DFT results

PBEsol run on potassium tellurate (#139) finished: mean atomic volume = 15.0 Å³ per atom; vs measured: K2TeO4 (Pnma): volume = 18.52 Å³/atom (diffraction)
r2SCAN+rVV10 run on HfZrTiTeS5 (#1) (remark: doubtful: it includes the strain energy of another functional's geometry) finished: mixing energy relative to HfZrTiS6 and HfZrTiTe6 in the P312 structure = 12.07 meV/atom
HSE06+BSE run on GaAl2N3 (P3m1), -3% uniaxial strain along [0001] finished: BSE refractive index at 589 nm = 2.278; vs measured: GaAl2N3 (alloy, P63mc): refractive index = 2.174 (film, in the basal plane, prism coupling at 632.8 nm)
r2SCAN+SOC run on In3Ga3NAs5 (Pmm2) finished: density of electronic states g(E) within roughly 0.4 eV on either side of the Fermi level = 0.044 states/eV per atom
r2SCAN+D4 run on In3Al2Sb5 (#119) finished: theoretical Eg = 0.77 eV
r2SCAN+rVV10 run on Mg6PtAg (#139) (remark: doubtful: it includes the strain energy of another functional's geometry) finished: enthalpy of formation = -0.30 eV/atom
LDA run on K2TiTeO6 (#225) (remark: doubtful: it includes the strain energy of another functional's geometry) finished: enthalpy of formation = -2.22 eV/atom
PBEsol run on BaPbSe2 (#194), on the lattice of BaCaSe2 finished: lowest zone-center optical phonon frequency (negative if imaginary) = 37.28 cm^-1
HSE06 run on HfSi2GeO8 (Cmm2) finished: theoretical Eg (direct) = 4.703 eV
WC run on lithium (#229), +2.4% uniaxial strain along [001] finished: density of electronic states g(E) within roughly 0.2 eV on either side of the Fermi level = 0.484 states/eV per atom, ⟨vF⟩ = 8.411 10⁵ m/s, directionally averaged bare plasma frequency = 6.652 eV, free-carrier plasma energy in the ab plane = 6.661 eV, Drude ħω_p (c-axis component) = 6.633 eV, (ρλ)_avg over directions = 9.640 10⁻¹⁶ Ω m²; vs measured: unstrained Li (Im-3m): plasma energy = 6.4 eV (by fitting optical data), plasma energy = 6.4 eV (Drude fit to optical data)
HSE06 run on NaBaScWO6 (#216) finished: mean atomic volume = 13.0 Å³ per atom
r2SCAN run on zirconium monogermanide (#63) finished: density of electronic states g(E) within roughly 0.2 eV on either side of the Fermi level = 0.335 states/eV per atom, ⟨vF⟩ = 4.075 10⁵ m/s, directionally averaged bare plasma frequency = 3.374 eV, (ρλ)_avg over directions = 24.46 10⁻¹⁶ Ω m², energy difference ΔE with respect to the Fm-3m phase = -9.16 meV/atom
r2SCAN+D3(BJ) run on Bi2S2BrI (Pmm2) finished: enthalpy of formation = -0.67 eV/atom
SevenNet-0 (machine-learned potential) run on Li3NbSe2Te2 (#35) finished: mean atomic volume = 33.6 Å³ per atom
HSE06 run on antimony pentoxide (#43), -1% biaxial strain in the (001) plane finished: theoretical Eg = 2.85 eV; vs measured: Sb2O5 (phase not stated): band gap = 3.0 eV (anodic passive film on the metal)
HSEsol run on Zr2N (I41/amd), +3% biaxial strain in the (001) plane finished: mean atomic volume = 16.5 Å³ per atom
LDA run on MgZn3SeSTe2 (#6) finished: theoretical Eg (direct) = 0.838 eV
r2SCAN run on Na2LiInBr2Cl4 (P1) finished: a-axis lattice constant = 6.714 Å, cell length b = 6.732 Å, unit-cell parameter c = 7.681 Å, mass per unit volume = 2.937 g/cc, average nearest-neighbor distance ⟨dNN⟩ = 2.596 Å
HSE12+SOC run on CdTl4Sb4Se (R3m) (remark: doubtful: the k-points may have missed a band edge, or a crossing of bands) finished: theoretical Eg = 0.31 eV
LDA run on CsTiO6Br (#149) finished: GH = 24.57 GPa, polycrystalline Young's modulus (Hill) = 65.32 GPa, elastic tensor component C11 = 145.6 GPa, elastic tensor component C12 = 88.92 GPa, elastic tensor component C13 = 25.73 GPa
r2SCAN run on Ga5N3As2 (#160), at 2.5 GPa finished: relative change in volume ΔV/V0 = -2.109 %
PET-OMat-S (machine-learned potential) run on Al3PAs2 (#44), +1.5% biaxial strain in the (001) plane finished: mean κ_lat (T = 300 K) = 42.24 W m-1 K-1, average lattice thermal conductivity of the isotopically pure crystal at room temperature = 42.24 W m-1 K-1
PBEsol run on Hg6S2TeSe3 (#1) finished: compression modulus = 52 GPa
PBEsol run on La2Rh4CoNiB2 (I4/mmm) finished: density of electronic states g(E) within roughly 0.2 eV on either side of the Fermi level = 0.386 states/eV per atom, spin polarisation in the vicinity of the Fermi level = -38.63 %, GH = 66.64 GPa, polycrystalline Young's modulus (Hill) = 177.5 GPa, elastic tensor component C11 = 264.4 GPa, elastic tensor component C12 = 163.3 GPa
r2SCAN run on 2H-YCuO2 (#194) finished: lowest zone-center optical phonon frequency (negative if imaginary) = 38.59 cm^-1, one-third of the trace of the high-frequency dielectric tensor = 4.637, mean long-wavelength refractive index = 2.153, Δn (ne − no) = -0.156
r2SCAN run on CdScAsSe (R3m), on the lattice of CdYAsSe finished: lowest zone-center optical phonon frequency (negative if imaginary) = 48.40 cm^-1, one-third of the trace of the high-frequency dielectric tensor = 7.088, mean long-wavelength refractive index = 2.662, Δn (ne − no) = 0.152
PBEsol run on cubic antiperovskite Sr3NSb finished: compression modulus = 50 GPa
r2SCAN run on Cd3Hg2Te5 (R3m) (remark: doubtful: the gap is so narrow that the bands may be inverted) finished: hole effective mass mh* harmonically averaged over directions = 0.072 m0
HSE06 run on FrRb2Ag3As2 (#166), on the lattice of FrRb2Ag3P2 finished: theoretical Eg (direct) = 1.942 eV
HSE06 run on cubic barium stannate finished: mean atomic volume = 14.0 Å³ per atom; vs measured: volume = 13.87 Å³/atom (diffraction)
HSE06+D3 run on Be2Br3I (#8) finished: mean atomic volume = 31.2 Å³ per atom
LDA run on NaCd2AlSe3S (#8) finished: mean atomic volume = 25.4 Å³ per atom